Within Boltzmann equation in r²SCAN, CuCdAlTe3 (space group Cc, monoclinic) (temperature: 300) is found to have a mean lattice thermal conductivity in r2SCAN at 300 K of 4.52 W/(m K), a lattice thermal conductivity in its worst direction at 300 K by the Boltzmann equation in r2SCAN of 4.17 W/(m K), a ratio of the best direction's lattice thermal conductivity to the worst's at 300 K by the Boltzmann equation in r2SCAN of 1.24, a mean width of the phonons, as a share of their frequency, at 300 K by the Boltzmann equation in r2SCAN of 1.45 % and a share of the lattice thermal conductivity that is tunnelling between modes at 300 K by the Boltzmann equation in r2SCAN of 2.13 %. Y3GaO6 (space group R-3, rhombohedral) (temperature: 300) was studied in Boltzmann equation in r²SCAN, where its mean lattice thermal conductivity in r2SCAN at 300 K equals 8.34 W/(m K), its lattice thermal conductivity in its worst direction at 300 K by the Boltzmann equation in r2SCAN equals 7.48 W/(m K), its ratio of the best direction's lattice thermal conductivity to the worst's at 300 K by the Boltzmann equation in r2SCAN equals 1.17, its mean width of the phonons, as a share of their frequency, in r2SCAN at 300 K equals 2.1 % and its share of the lattice thermal conductivity that is tunnelling between modes at 300 K by the Boltzmann equation in r2SCAN equals 7.76 %. Within Boltzmann equation in r²SCAN, Cu2InS3 (space group Fdd2) (remark: without scattering by electrons; metallic, and in good metals electrons carry most of the heat; the lattice part leaves out scattering by electrons, so may be too high) is found to have a mean lattice thermal conductivity in r2SCAN at 300 K of 10.77 W/(m K). Mg4TiN4 (space group Cmcm) (temperature: 300) was studied in Boltzmann equation in r²SCAN, where its mean lattice thermal conductivity in r2SCAN at 300 K equals 13.99 W/(m K), its lattice thermal conductivity in its worst direction at 300 K by the Boltzmann equation in r2SCAN equals 12.27 W/(m K), its ratio of the best direction's lattice thermal conductivity to the worst's at 300 K by the Boltzmann equation in r2SCAN equals 1.25, its mean width of the phonons, as a share of their frequency, at 300 K by the Boltzmann equation in r2SCAN equals 1.58 % and its share of the lattice thermal conductivity that is tunnelling between modes at 300 K by the Boltzmann equation in r2SCAN equals 4.35 %. Within Boltzmann equation in r²SCAN, trigonal Y2O2S (temperature: 300) is found to have a mean lattice thermal conductivity in r2SCAN at 300 K of 15.85 W/(m K), a lattice thermal conductivity in its worst direction at 300 K by the Boltzmann equation in r2SCAN of 12.54 W/(m K), a ratio of the best direction's lattice thermal conductivity to the worst's at 300 K by the Boltzmann equation in r2SCAN of 1.39, a mean width of the phonons, as a share of their frequency, in r2SCAN at 300 K of 1.1 % and a share of the lattice thermal conductivity that is tunnelling between modes at 300 K by the Boltzmann equation in r2SCAN of 0.78 %. Mn7F16 (space group C2/m, monoclinic) (temperature: 300) was studied in Boltzmann equation in r²SCAN (remark: without scattering by electrons or spins), where its mean lattice thermal conductivity in r2SCAN at 300 K equals 2.43 W/(m K), its lattice thermal conductivity in its worst direction at 300 K by the Boltzmann equation in r2SCAN equals 1.79 W/(m K) and its ratio of the best direction's lattice thermal conductivity to the worst's at 300 K by the Boltzmann equation in r2SCAN equals 1.61. Mg2HgTe3 (space group Imm2, orthorhombic) (temperature: 300) was studied in Boltzmann equation in r²SCAN, where its mean lattice thermal conductivity in r2SCAN at 300 K equals 1.8 W/(m K), its lattice thermal conductivity in its worst direction at 300 K by the Boltzmann equation in r2SCAN equals 1.56 W/(m K), its ratio of the best direction's lattice thermal conductivity to the worst's at 300 K by the Boltzmann equation in r2SCAN equals 1.40, its mean width of the phonons, as a share of their frequency, at 300 K by the Boltzmann equation in r2SCAN equals 2.60 % and its share of the lattice thermal conductivity that is tunnelling between modes at 300 K by the Boltzmann equation in r2SCAN equals 3.54 %. Within Boltzmann equation in r²SCAN, MgHfO3 (space group R-3, rhombohedral) (temperature: 300) is found to have a mean lattice thermal conductivity in r2SCAN at 300 K of 9.41 W/(m K), a lattice thermal conductivity in its worst direction at 300 K by the Boltzmann equation in r2SCAN of 9.35 W/(m K), a ratio of the best direction's lattice thermal conductivity to the worst's at 300 K by the Boltzmann equation in r2SCAN of 1.02, a mean width of the phonons, as a share of their frequency, at 300 K by the Boltzmann equation in r2SCAN of 1.74 % and a share of the lattice thermal conductivity that is tunnelling between modes at 300 K by the Boltzmann equation in r2SCAN of 3.32 %. Within Boltzmann equation in r²SCAN, Tb7Cu3Te12 (space group P31m, trigonal) (temperature: 300) is found to have a mean lattice thermal conductivity in r2SCAN at 300 K of 1.63 W/(m K), a lattice thermal conductivity in its worst direction at 300 K by the Boltzmann equation in r2SCAN of 1.20 W/(m K), a ratio of the best direction's lattice thermal conductivity to the worst's at 300 K by the Boltzmann equation in r2SCAN of 1.55, a mean width of the phonons, as a share of their frequency, at 300 K by the Boltzmann equation in r2SCAN of 1.83 % and a share of the lattice thermal conductivity that is tunnelling between modes at 300 K by the Boltzmann equation in r2SCAN of 8.74 %. Within Boltzmann equation in r²SCAN, chalcopyrite ZnSnAs2 (space group I-42d) (temperature: 300) is found to have a mean lattice thermal conductivity in r2SCAN at 300 K of 17.36 W/(m K), a lattice thermal conductivity in its worst direction at 300 K by the Boltzmann equation in r2SCAN of 16.99 W/(m K), a ratio of the best direction's lattice thermal conductivity to the worst's at 300 K by the Boltzmann equation in r2SCAN of 1.06, a mean width of the phonons, as a share of their frequency, at 300 K by the Boltzmann equation in r2SCAN of 1.10 % and a share of the lattice thermal conductivity that is tunnelling between modes at 300 K by the Boltzmann equation in r2SCAN of 1.42 %. As measured, ZnSnAs2 (I-42d) has a thermal conductivity of 15 W/(m K) (chalcopyrite, 300 K). Within Boltzmann equation in r²SCAN, BaGeTeO6 (space group P312, trigonal) (temperature: 300) is found to have a mean lattice thermal conductivity in r2SCAN at 300 K of 8.29 W/(m K), a lattice thermal conductivity in its worst direction at 300 K by the Boltzmann equation in r2SCAN of 4.65 W/(m K), a ratio of the best direction's lattice thermal conductivity to the worst's at 300 K by the Boltzmann equation in r2SCAN of 2.18, a mean width of the phonons, as a share of their frequency, at 300 K by the Boltzmann equation in r2SCAN of 1.11 % and a share of the lattice thermal conductivity that is tunnelling between modes at 300 K by the Boltzmann equation in r2SCAN of 2.16 %. InAl2P3 (space group Cmc21, orthorhombic) (temperature: 300) was studied in Boltzmann equation in r²SCAN, where its mean lattice thermal conductivity in r2SCAN at 300 K equals 26.83 W/(m K), its lattice thermal conductivity in its worst direction at 300 K by the Boltzmann equation in r2SCAN equals 25.87 W/(m K), its ratio of the best direction's lattice thermal conductivity to the worst's at 300 K by the Boltzmann equation in r2SCAN equals 1.08, its mean width of the phonons, as a share of their frequency, at 300 K by the Boltzmann equation in r2SCAN equals 0.50 % and its share of the lattice thermal conductivity that is tunnelling between modes at 300 K by the Boltzmann equation in r2SCAN equals 0.00 %. Within Boltzmann equation in r²SCAN, MgMnTe2 (space group I-42d, tetragonal) (temperature: 300) (remark: without scattering by spins) is found to have a mean lattice thermal conductivity in r2SCAN at 300 K of 12.17 W/(m K), a lattice thermal conductivity in its worst direction at 300 K by the Boltzmann equation in r2SCAN of 11.89 W/(m K) and a ratio of the best direction's lattice thermal conductivity to the worst's at 300 K by the Boltzmann equation in r2SCAN of 1.04. CuGaTe2 (space group P-4m2) (temperature: 300) was studied in Boltzmann equation in r²SCAN, where its mean lattice thermal conductivity in r2SCAN at 300 K equals 13.7 W/(m K), its lattice thermal conductivity in its worst direction at 300 K by the Boltzmann equation in r2SCAN equals 11.96 W/(m K), its ratio of the best direction's lattice thermal conductivity to the worst's at 300 K by the Boltzmann equation in r2SCAN equals 1.22, its mean width of the phonons, as a share of their frequency, at 300 K by the Boltzmann equation in r2SCAN equals 0.97 % and its share of the lattice thermal conductivity that is tunnelling between modes at 300 K by the Boltzmann equation in r2SCAN equals 0.27 %. Measurements on CuGaTe2 (I-42d) find a thermal conductivity of 6.7 W/(m K) (300 K, less the electrons' part, lattice part). Within Boltzmann equation in r²SCAN, olivine Mg2SiO4 (temperature: 300) is found to have a mean lattice thermal conductivity in r2SCAN at 300 K of 10.77 W/(m K), a lattice thermal conductivity in its worst direction at 300 K by the Boltzmann equation in r2SCAN of 6.49 W/(m K), a ratio of the best direction's lattice thermal conductivity to the worst's at 300 K by the Boltzmann equation in r2SCAN of 2.13, a mean width of the phonons, as a share of their frequency, at 300 K by the Boltzmann equation in r2SCAN of 1.19 % and a share of the lattice thermal conductivity that is tunnelling between modes at 300 K by the Boltzmann equation in r2SCAN of 4.87 %. As measured, it has a thermal conductivity of 5.15 W/(m K) (forsterite, 295 K). half-Heusler ScPtSb (space group F-43m) (temperature: 300) was studied in Boltzmann equation in r²SCAN, where its mean lattice thermal conductivity in r2SCAN at 300 K equals 12.1 W/(m K), its lattice thermal conductivity in its worst direction at 300 K by the Boltzmann equation in r2SCAN equals 12.10 W/(m K), its ratio of the best direction's lattice thermal conductivity to the worst's at 300 K by the Boltzmann equation in r2SCAN equals 1.00, its mean width of the phonons, as a share of their frequency, at 300 K by the Boltzmann equation in r2SCAN equals 0.64 % and its share of the lattice thermal conductivity that is tunnelling between modes at 300 K by the Boltzmann equation in r2SCAN equals 0.52 %.